Simulation summary

At the SevenNet-l3i5 (machine-learned potential) level, BaSnZrNbO6 (F-43m, #216) shows a volume of 14.6 Å³/atom.

In the lab, AgIn2 (I4/mcm) shows a volume of 22.17 Å³/atom (diffraction). At the GGA-PBE level, AgIn2 (I4/mmm) (started as Fmmm) shows a volume of 23.2 Å³/atom.

According to r²SCAN, ordered Hf0.5Ti0.5RuO4 (P2/m, #10) (uniaxial [100] strain of -1.2%) has a volume of 11.0 Å³/atom.

According to DFT-LDA, CdAlS2Cl (P2/m, #10) (at p = 1.5 GPa) has a volume of 21.0 Å³/atom.

Experiment gives SrZn2 (Imma) a volume of 24.28 Å³/atom (diffraction). According to GGA-PBE, SrZn2 (Fd-3m, #227) has a volume of 23.2 Å³/atom.

According to PET-MAD-S 1.6 (machine-learned potential), KRbSn2O3 (R-3m, #166) ((0001) in-plane biaxial strain of +1.6%) has a volume of 23.2 Å³/atom.

According to GGA-PBEsol, RhNiAl2 (P4/mmm, #123) (at p = 1.5 GPa) has a volume of 12.5 Å³/atom.

At the GGA-PBEsol level, TlScTe2 (P4/mmm, #123) shows a volume of 26.3 Å³/atom.

In experiments on unstrained HfN (Fm-3m), the volume is 11.53 Å³/atom (diffraction). According to revPBE, rock-salt HfN (Fm-3m) (-1.6% biaxial strain in the (001) plane) has a volume of 11.6 Å³/atom.

At the optB88-vdW level, HfMoS4 (P-6m2, #187) shows a volume of 20.1 Å³/atom.

At the GGA-PBEsol level, CsPbBr2Cl (P4/mmm, #123) ((100) in-plane biaxial strain of +0.8%) shows a volume of 39.5 Å³/atom.

At the GGA-PBEsol level, TaNb4VN6 (P-6, #174) (uniaxial [1-100] strain of +1%) shows a volume of 10.9 Å³/atom.

According to rev-vdW-DF2, ordered SnSe0.5Te1.5 (P3m1, #156) has a volume of 30.6 Å³/atom.

Experiment gives unstrained Ag3AsSe3 (R3c) a volume of 23.06 Å³/atom (diffraction). At the PET-OMat-S+D3(BJ) (machine-learned potential) level, Ag3AsSe3 (R3c, #161) ((0001) in-plane biaxial strain of +1.5%) shows a volume of 22.3 Å³/atom.

When unstrained CuS (P63/mmc) is measured, the volume is 17.01 Å³/atom (diffraction). According to MACE-MPA-0 (machine-learned potential), copper(II) sulphide (P42/mmc, #131) (uniaxial [110] strain of +3%) has a volume of 18.1 Å³/atom.

At the MEAM (force field) level, Mn3Fe2Ni5 (P4/mmm, #123) shows a volume of 11.7 Å³/atom.

According to r²SCAN, Ba2InVO6 (P4/mmm, #123) has a volume of 13.7 Å³/atom.

Measurements on Sb2Se3 (Pnma) find a volume of 26.92 Å³/atom (diffraction). At the SevenNet-0+D3(BJ) (machine-learned potential) level, diantimony triselenide (C2/m, #12) shows a volume of 25.6 Å³/atom.

According to CHGNet 0.3.0 (machine-learned potential), Hg5S3SeTe (R3m) (-1.5% biaxial strain in the (0001) plane) has a volume of 28.9 Å³/atom.

At the GGA-PBE level, ZrTaMn (Imma, #74) ((010) in-plane biaxial strain of -2%) shows a volume of 17.0 Å³/atom.

At the rigid-ion Morse (force field) level, GeSiO4 (Cmmm) (+1% biaxial strain in the (001) plane) shows a volume of 9.0 Å³/atom.

According to SevenNet-l3i5 (machine-learned potential), K2PbSnO3 (C2, #5) has a volume of 22.5 Å³/atom.

At the GGA-PBEsol level, AgAuO (Cmme) (+2.4% uniaxial strain along [100]) shows a volume of 17.2 Å³/atom.

At the CHGNet 0.3.0 (machine-learned potential) level, MgZn2S2Se (P3m1, #156) (at p = 2 GPa) shows a volume of 21.7 Å³/atom.

At the GGA-PBE level, HfZr2N3 (P2/m, #10) ((001) in-plane biaxial strain of -0.75%) shows a volume of 11.9 Å³/atom.

According to SevenNet-0 (machine-learned potential), MnFe2Ni9 (P-3m1) (-1.5% biaxial strain in the (0001) plane) has a volume of 10.9 Å³/atom.

At the GFN1-xTB (tight binding) level, TaSi3C4 (P3m1) (-0.8% uniaxial strain along [0001]) shows a volume of 11.9 Å³/atom.

At the GGA-PBEsol level, Ta4Cr2N3 (C2/m) shows a volume of 11.9 Å³/atom.

According to MACE-MPA-0 (machine-learned potential), Ti3VO8 (Cm, #8) ((001) in-plane biaxial strain of -1%) has a volume of 11.7 Å³/atom.

Experimentally, unstrained ZnS (F-43m) has a volume of 20.51 Å³/atom (diffraction). According to GGA-PBE, zinc-blende ZnS (F-43m) (+1.5% biaxial strain in the (001) plane) has a volume of 20.5 Å³/atom.

At the PET-MAD-S 1.6 (machine-learned potential) level, ordered Sr0.5Ca0.5TiO3 (Cmcm, #63) ((010) in-plane biaxial strain of -2.25%) shows a volume of 11.2 Å³/atom.

In experiments on ZrSi (Cmcm), the volume is 17.49 Å³/atom (diffraction). According to GGA-PBEsol, ZrSi (Cmmm) has a volume of 17.5 Å³/atom.